Q: What does revTPSS give for TaNb<sub>2</sub>N<sub>3</sub> in Cm?
A: The electronic density of states near the Fermi level (within about 0.2 eV) is 0.080 states/eV per atom.

Task: estimate the mBJ+SOC result for silver aluminum selenide in P-4m2 (+2.4% biaxial strain in the (001) plane, other dimensions held).
Answer: theoretical E<sub>g</sub> 1.63 eV
When unstrained AgAlSe2 (I-42d) is measured, the band gap is 2.7 eV (powder, diffuse reflectance).

Q: What does SevenNet-0 (machine-learned potential) give for GaAl<sub>3</sub>P<sub>2</sub>Bi<sub>2</sub> in R3m?
A: The Voigt–Reuss–Hill shear modulus is 17.41 GPa, the Young's modulus E in the Hill approximation is 46.26 GPa, the C<sub>11</sub> is 66.95 GPa, the C<sub>12</sub> is 29.59 GPa, the C<sub>13</sub> is 34.06 GPa and the C<sub>33</sub> is 78.04 GPa.

Q: What does AM05 give for NaGeAs in P6<sub>3</sub>mc (remark: doubtful: the gap is so narrow that the bands may be inverted)?
A: The electron effective mass m* is 0.24 m0.

Q: What does DFT (PBEsol) give for Sr2AuP in R3m?
A: The incompressibility is 34 GPa.

Q: What does HSE06 hybrid DFT give for CoMnB in Fmmm?
A: The theoretical E<sub>g</sub> is 0.00 eV.

Task: estimate the rVV10 result for hexagonal molybdenum ditelluride (-1.5% uniaxial strain along [1-100], other dimensions held).
Answer: theoretical E<sub>g</sub> 0.69 eV
Measurements on unstrained MoTe2 (2H, P63/mmc) find a band gap of 0.88 eV (300 K, infrared measurement at ambient conditions).

Task: estimate the HSE06+BSE result for AlBN2 in Pmc21 (+1% biaxial strain in the (001) plane).
Answer: refractive index n at 589 nm with electron-hole interaction 2.256